Calculated properties

At the r2SCAN level, orthorhombic Hg4SSe2Te (space group Pmm2, orthorhombic) shows an energy relative to the ordered P-4m2 structure of 1.749 meV atom⁻¹.
At the MACE-MPA-0 (machine-learned potential) level, tetragonal Pb3SnSSe3 (space group I4mm, tetragonal) shows a lowest zone-centre optic mode frequency (negative when imaginary) of -28.54 cm^-1.
At the PET-MAD-S 1.6 (machine-learned potential) level, cubic VCoSr2O6 (space group Fm-3m, cubic) (remark: without LO-TO splitting) shows a highest Γ-point phonon frequency of 764 cm^-1.
According to r2SCAN, L21 SnCo2Zr has a heat of formation of -0.43 eV per atom.
According to LDA, CsSrBi (space group P4/nmm) (at 2 GPa) has a directionally averaged hole effective mass (harmonic mean) of 0.637 m_e.
At the PBEsol level, orthorhombic InNi2 (space group Cmcm, orthorhombic) shows a spectral reflectance at 589 nm of 54.12 %, a refractive index n (λ = 589 nm) of 1.887, an optical constant k at λ = 589 nm of 2.849, a refractive index n (λ = 193 nm) of 1.284 and an optical constant k at λ = 193 nm of 2.267.
At the DSH level, monoclinic C6H18SSi2 (space group C2/c, monoclinic) (under an applied pressure of 6 GPa) shows a computed energy band gap of 7.78 eV.
According to PET-OMat-S (machine-learned potential), monoclinic Cu6Ag6RuCo3 (space group Pm, monoclinic) (uniaxial strain ε = +1% along [100]) has a volume per atom of 14.2 Å³ per atom.
According to PET-MAD-S 1.6 (machine-learned potential), monoclinic ZnAu2SiS4 (space group Pc, monoclinic) has a volume per atom of 22.3 Å³ per atom.
According to LDA, monoclinic SnMg2O4 (space group C2/m, monoclinic) (uniaxial strain ε = +0.75% along [100]) has a directionally averaged hole effective mass (harmonic mean) of 2.401 m_e.
According to PET-OMat-S (machine-learned potential), Sr2GaSiN (space group P21/m) has a volume per atom of 23.5 Å³ per atom.
According to HSE06, trigonal Fe2NbSr3S9 (space group P-3m1, trigonal) (remark: doubtful: it includes the strain energy of another functional's geometry) has a heat of formation of -1.08 eV per atom.
Experiment gives unstrained SrTa4O11 (P6322) a = 6.254, c = 12.332 Å (295 K, diffraction). At the r2SCAN level, SrTa4O11 (space group P6322) (-1% uniaxial strain along [1-100]) shows a lattice parameter a of 6.243 Å, a lattice parameter c of 12.38 Å, a theoretical density of 7.774 g/cm³, a mean nearest-neighbour distance of 2.011 Å, a shortest Sr–neighbor distance in the first coordination shell of 2.525 Å and a longest Sr bond length in the first coordination shell of 2.672 Å.
At the r2SCAN+D3(BJ) level, monoclinic LiH3NBr (space group P21, monoclinic) shows a directionally averaged hole effective mass (harmonic mean) of 1.459 m_e.
At the HSE06 level, Fe2Pd3 (space group Cmcm) (spins up-up-down-down) shows a magnetization M of 0.00 μB per atom.
In the lab, In2Te3 (F-43m) shows a volume of 35.18 Å³/atom (diffraction). According to r2SCAN+D3(BJ), orthorhombic In2Te3 (space group Cmc21, orthorhombic) has a volume per atom of 34.1 Å³ per atom.